Task: estimate the PET-OMAD-S (machine-learned potential) result for rhombohedral Ga₂S₃ (gallium sesquisulfide) in R-3c, #167 (remark: without LO-TO splitting).
Answer: top zone-centre optical mode 360 1/cm
Measurements on Ga2S3 (Cc) find a highest zone-centre phonon of 407 cm⁻¹ (powder, Raman scattering).

Q: What does PET-OMat-S (machine-learned potential) give for tetragonal Ti-Ta-W compound TiTaW₂ in P4/mmm, #123 (remark: without LO-TO splitting)?
A: The top zone-centre optical mode is 247 1/cm.

Q: What does r2SCAN give for Hf2TaC2N in P3m1 (remark: without LO-TO splitting)?
A: The top zone-centre optical mode is 622 1/cm.

Task: estimate the PBEsol result for Al2AsSb in P-4m2 (remark: without LO-TO splitting).
Answer: top zone-centre optical mode 355 1/cm

Task: estimate the PET-OMAD-S (machine-learned potential) result for Na in P63/mmc (remark: without LO-TO splitting).
Answer: top zone-centre optical mode 135 1/cm

Q: What does PBE give for hcp magnesium metal in P6₃/mmc, #194 ((10-10) biaxial strain, ε = +3%) (remark: without LO-TO splitting)?
A: The top zone-centre optical mode is 245 1/cm.
When unstrained Mg (hcp, P63/mmc) is measured, the highest zone-centre phonon is 7.23 THz (290 K, Γ3+ mode, from force-constant fit to measured phonon data).

Task: estimate the PBE result for cubic SrF2 in Fm-3m (remark: without LO-TO splitting).
Answer: top zone-centre optical mode 274 1/cm
Measurements on it find a highest zone-centre phonon of 383 cm⁻¹ (fluorite, 300 K).

Task: estimate the PBEsol result for rock-salt TaC in Fm-3m (at 6 GPa) (remark: without LO-TO splitting).
Answer: top zone-centre optical mode 584 1/cm

Q: What does PET-OMAD-S (machine-learned potential) give for KAuTe in P63/mmc (remark: without LO-TO splitting)?
A: The top zone-centre optical mode is 133 1/cm.

Task: estimate the PBEsol result for naquite (iron monosilicide) (6 GPa) (remark: without LO-TO splitting).
Answer: top zone-centre optical mode 499 1/cm
As measured, FeSi (cubic B20, P213) at ambient pressure has a highest zone-centre phonon of 454 cm⁻¹ (single crystal, 4 K, far-infrared reflectivity).

Task: estimate the PBEsol result for NbRu2Al in Fm-3m (remark: without LO-TO splitting).
Answer: top zone-centre optical mode 308 1/cm

Q: What does PBEsol give for hawleyite (cadmium(II) sulfide) ((001) biaxial strain, ε = +1.5%) (remark: without LO-TO splitting)?
A: The top zone-centre optical mode is 234 1/cm.
In experiments on CdS (F-43m), the highest zone-centre phonon is 246 cm⁻¹ (film, 4.1 nm, 100 K, in situ resonant Raman).

Task: estimate the PBEsol result for Cu3Au-type Cu₃Pt (uniaxial strain ε = +1.2% along [001]) (remark: without LO-TO splitting).
Answer: top zone-centre optical mode 240 1/cm

Q: What does PBEsol give for rhombohedral ordered Sn₀.₁₂₅Si₀.₈₇₅ in R3m, #160 (remark: without LO-TO splitting)?
A: The top zone-centre optical mode is 488 1/cm.

Task: estimate the PBEsol result for tetragonal magnesium zinc oxide MgZn₂O₃ in I4/mmm, #139 (uniaxial strain ε = -1.5% along [001]) (remark: without LO-TO splitting).
Answer: top zone-centre optical mode 530 1/cm

Q: What does PET-OMat-S (machine-learned potential) give for trigonal Al₂AsP₃Sb₂ in P3m1, #156 (remark: without LO-TO splitting)?
A: The top zone-centre optical mode is 430 1/cm.

Q: What does PBEsol give for tetragonal titanium palladium silicide TiPdSi in P4/nmm, #129 (remark: without LO-TO splitting)?
A: The top zone-centre optical mode is 446 1/cm.

Task: estimate the PBEsol result for diamond (carbon) ((001) biaxial strain, ε = -1%) (remark: without LO-TO splitting).
Answer: top zone-centre optical mode 1331 1/cm
In experiments on unstrained C (diamond, Fd-3m), the highest zone-centre phonon is 1332 cm⁻¹ (single crystal, Raman).

Q: What does EAM (force field) give for D022 titanium trialuminide in I4/mmm, #139 (3 GPa) (remark: doubtful: it relaxed to a cell whose proportions differ from the given one's by over 8%; without LO-TO splitting)?
A: The top zone-centre optical mode is 408 1/cm.

Task: estimate the r2SCAN result for B2 CoAl in Pm-3m (+2.25% uniaxial strain along [110]) (remark: without LO-TO splitting).
Answer: top zone-centre optical mode 357 1/cm

Q: What does PET-OMAD-S (machine-learned potential) give for cubic Nb-Cu-Al compound NbCu₂Al in Fm-3m, #225 (remark: without LO-TO splitting)?
A: The top zone-centre optical mode is 258 1/cm.

Task: estimate the PBEsol result for AsAlNSb in R3m (remark: without LO-TO splitting).
Answer: top zone-centre optical mode 676 1/cm

Task: estimate the PBEsol result for antiperovskite IK₃O (4 GPa) (remark: without LO-TO splitting).
Answer: top zone-centre optical mode 293 1/cm

Q: What does PET-MAD-S 1.6 (machine-learned potential) give for α-titanium in P6₃/mmc, #194 (6 GPa) (remark: without LO-TO splitting)?
A: The top zone-centre optical mode is 229 1/cm.